First-principles data

## InGa6As4Sb3 in P1
B1WC results
calculated widest gap in the density of states around E_F: 0.428 eV
calculated ε(lowest unoccupied) − ε(highest occupied): 0.428 eV

## Fe4PtNi in Pmmm, (110) surface, 8.3 Å film
PBEsol results
highest spin magnetic moment among all atomic sites: 2.916 μB

## Nb4VMn5 in P4/mmm
PBEsol results
lowest optical-branch frequency at the BZ center (negative for an imaginary mode): 58.53 1/cm

## Ba2FeWO6 in Fm-3m
WC results
near-Fermi-level density of states (DOS, window half-width ≈ 0.4 eV): 0.265 states/eV per atom
DOS spin polarization near E_F: -99.79 %
highest spin magnetic moment among all atomic sites: 3.701 μB
experiment: Ba2FeWO6 (I4/m): ordered moment = 3.49 μB (for Fe, 10 K, neutron powder diffraction)

## Zr2AuB2(110) surface in Cmmm, 6.1 Å film
HSE06 results
workfunction: 3.15 eV

## ZrNbAlC in P-3m1, Si(Al) defect, 1 in 8
PET-MAD-S 1.6 (machine-learned potential) results
substitutional energy: -0.23 eV

## TiMo2(0001) surface in P-3m1, 8.3 Å film
PBEsol results
surface energy: 3.49 J/m^2

## Sn2S3Se in Cm, ultrathin sheet, 1 layer
r²SCAN results
remark: doubtful
electron affinity (EA): 5.30 eV